{"compound": "Sc2YN3", "space_group": "P2_1/m", "method": "SevenNet-l3i5 (machine-learned potential)", "shear modulus (Hill average) [GPa]": 120.9, "Young's modulus (Hill average) [GPa]": 295.8, "highest zone-centre vibration of the computed cell [cm⁻¹]": 614.3, "energy relative to the P2/m order [meV/atom]": -18.62, "Poisson's ratio (Hill average)": 0.223, "longitudinal speed of sound in a polycrystal [km/s]": 8.385}
{"compound": "Hg3S2Te", "space_group": "I-4m2", "system": "lattice parameters set to Cd3S2Te values", "method": "Stillinger-Weber (force field)", "shear modulus (Hill average) [GPa]": 17.85, "Young's modulus (Hill average) [GPa]": 48.43, "elastic constant C11 [GPa]": 75.37, "elastic constant C12 [GPa]": 41.11, "elastic constant C13 [GPa]": 49.54, "elastic constant C33 [GPa]": 77.91}
{"compound": "Pd3Y", "space_group": "Pm-3m", "system": "lattice parameters set to YAl3 values", "method": "PET-OMat-S (machine-learned potential)", "shear modulus (Hill average) [GPa]": 33.95, "Young's modulus (Hill average) [GPa]": 88.52, "elastic constant C11 [GPa]": 108.8, "elastic constant C12 [GPa]": 58.25, "elastic constant C44 [GPa]": 41.34, "Poisson's ratio (Hill average)": 0.304}
{"compound": "B1 vanadium monocarbide", "method": "DFT-PBEsol", "remark": "doubtful", "shear modulus (Hill average) [GPa]": 224.9, "Young's modulus (Hill average) [GPa]": 549.5, "elastic constant C11 [GPa]": 701.8, "Poisson's ratio (Hill average)": 0.222, "longitudinal speed of sound in a polycrystal [km/s]": 10.25, "transverse speed of sound in a polycrystal [km/s]": 6.132, "experiment": "shear modulus 157 GPa (298 K), Young's modulus 422 GPa, Poisson's ratio 0.22 (cubic)"}
{"compound": "Ba2Ta2O7", "space_group": "Fd-3m", "method": "DFT-PBE", "shear modulus (Hill average) [GPa]": 88.03, "Young's modulus (Hill average) [GPa]": 221.5, "elastic constant C11 [GPa]": 242.4, "elastic constant C12 [GPa]": 107.9, "elastic constant C44 [GPa]": 105.4, "Poisson's ratio (Hill average)": 0.258}
{"compound": "ordered Cd0.8Hg0.2Se", "space_group": "I-4m2", "method": "DFT-PBEsol", "shear modulus (Hill average) [GPa]": 15.16, "Young's modulus (Hill average) [GPa]": 41.45, "elastic constant C11 [GPa]": 77.65, "elastic constant C12 [GPa]": 32.67, "elastic constant C13 [GPa]": 46.33, "elastic constant C33 [GPa]": 62.96}
{"compound": "SrSe (strontium selenide)", "space_group": "Fm-3m", "system": "lattice parameters set to SrTe values", "method": "DFT-PBEsol", "shear modulus (Hill average) [GPa]": 17.52, "Young's modulus (Hill average) [GPa]": 39.48, "elastic constant C11 [GPa]": 36.13, "elastic constant C12 [GPa]": 8.36, "elastic constant C44 [GPa]": 20.47}
{"compound": "Sn3N4", "space_group": "I-43d", "method": "DFT-PBEsol", "shear modulus (Hill average) [GPa]": 40.10, "Young's modulus (Hill average) [GPa]": 102.4, "energy relative to the P31c structure [meV/atom]": 4.06, "Poisson's ratio (Hill average)": 0.277, "Vickers hardness (empirical estimate) [GPa]": 6.055, "experiment": "Sn3N4 (Fd-3m): nanoindentation hardness 13 GPa (polycrystal, load 0.003 N, nanoindentation); Sn3N4 (γ, spinel, Fd-3m): shear modulus 64 GPa (nanoindentation)"}
{"compound": "ordered TaTiSi1.5Ge0.5", "space_group": "Pm", "method": "PET-OMat-S (machine-learned potential)", "shear modulus (Hill average) [GPa]": 42.15, "Young's modulus (Hill average) [GPa]": 115.6}
{"compound": "Ti5HfC3N3", "space_group": "Pm", "method": "PET-OMat-S (machine-learned potential)", "shear modulus (Hill average) [GPa]": 171.9, "Young's modulus (Hill average) [GPa]": 420.1}
{"compound": "ordered Ba0.5Ca0.5TiO3", "space_group": "Cmcm", "method": "MACE-MPA-0 (machine-learned potential)", "shear modulus (Hill average) [GPa]": 94.55, "Young's modulus (Hill average) [GPa]": 239.8, "Poisson's ratio (Hill average)": 0.268, "longitudinal speed of sound in a polycrystal [km/s]": 7.771, "transverse speed of sound in a polycrystal [km/s]": 4.375, "elastic Debye temperature [K]": 626.0}
{"compound": "3C-silicon carbide", "method": "DFT-PBE", "shear modulus (Hill average) [GPa]": 192.7, "Young's modulus (Hill average) [GPa]": 443.8, "elastic constant C11 [GPa]": 390.6, "elastic constant C12 [GPa]": 123.3, "elastic constant C44 [GPa]": 246.2, "experiment": "shear modulus 186 GPa (β), Young's modulus 414 GPa (polycrystal, chemically vapor-deposited), C11 390 GPa (cubic), C12 142 GPa (β, single crystal, 298 K), C44 256 GPa (cubic)"}